First-principles data

At the GGA-PBEsol level, PtNiCu2 (R3m) shows an electronic density of states near the Fermi level (within about 0.2 eV) of 0.865 states/eV per atom, an average electron speed at the Fermi level of 3.589 10⁵ m/s, a spin polarization P close to the Fermi level of -49.58 % and a highest spin moment of any atom of 0.432 μ_B. At the r2SCAN+rVV10 level, LaPd2Ge2 (I4/mmm) shows a volume per atom of 19.3 A^3/atom. At the RPBE level, ordered Sr$_{0.5}$Ca$_{0.5}$Al$_{2}$Si$_{2}$ (P2/m, #10) (-1% biaxial strain in the (001) plane) shows an energy difference ΔE with respect to the unstrained lattice of 2.088 meV/atom and an average in-plane stress (tensile positive) of -1.549 GPa. At the DFT-LDA level, NbSiC$_{2}$ (P6$_{3}$mc, #186) shows an electronic density of states near the Fermi level (within about 0.2 eV) of 0.411 states/eV per atom. At the SCAN level, MnPSe$_{3}$ (C2, #5) shows a magnetic moment of 0.00 μB/atom. At the MEAM (force field) level, MnFe2 (C2/m) (-0.75% uniaxial strain along [100]) (remark: doubtful) shows an energy difference ΔE with respect to the unstrained lattice of 0.253 meV/atom and a uniaxial stress σ (positive in tension) of -0.928 GPa. In experiments on unstrained HfO2 (P21/c), the volume is 11.53 Å³/atom (diffraction). At the rSCAN level, rutile HfO$_{2}$ (P4$_{2}$/mnm, #136) (-0.8% biaxial strain in the (001) plane) shows a volume per atom of 12.2 A^3/atom. At the DFT-LDA level, Sr$_{2}$TiSnO$_{6}$ (strontium titanium tin oxide) (C2/m, #12) shows a heat of formation of -3.17 eV atom⁻¹. At the GGA-PBE level, TaSiC$_{2}$ (P3m1, #156) shows a volume per atom of 12.4 A^3/atom. At the DFT-LDA level, NiZnPCl (I-4m2, #119) (at 1.5 GPa) shows a calculated E$_{g}$ of 0.00 eV. According to HSEsol, a two-dimensional crystal of ordered Hf$_{0.8}$Zr$_{0.2}$Se$_{2}$ has a calculated E$_{g}$ of 1.27 eV. At the GGA-PBE level, In$_{4}$GaAlN$_{6}$ (indium gallium aluminum nitride) (P3m1, #156) (+2% uniaxial strain along [11-20], other dimensions held) shows a calculated E$_{g}$^dir of 0.301 eV. At the r²SCAN level, HfZrTiN$_{3}$ (hafnium zirconium titanium nitride) (P3m1, #156) (-1.6% biaxial strain in the (0001) plane) shows an electronic density of states near the Fermi level (within about 0.4 eV) of 0.335 states/eV per atom, an energy difference ΔE with respect to the unstrained lattice of 9.750 meV/atom and an average in-plane stress (tensile positive) of -8.684 GPa. In the lab, HfN (Fm-3m) shows a bulk modulus of 306 GPa (rock salt, from single-crystal elastic constants). According to r²SCAN, rock-salt HfN has a K$_{0}$ of 292 GPa. At the LAK level, cubic PbCsBr$_{3}$ (Pm-3m, #221) (+1.5% biaxial strain in the (001) plane) (remark: doubtful) shows an energy difference ΔE with respect to the unstrained lattice of 3.015 meV/atom. According to GLLB-SC, Zn$_{5}$HgS$_{6}$ (zinc mercury sulfide) (P3m1, #156) (on the lattice of Cd5HgS6) has a calculated E$_{g}$ of 1.42 eV.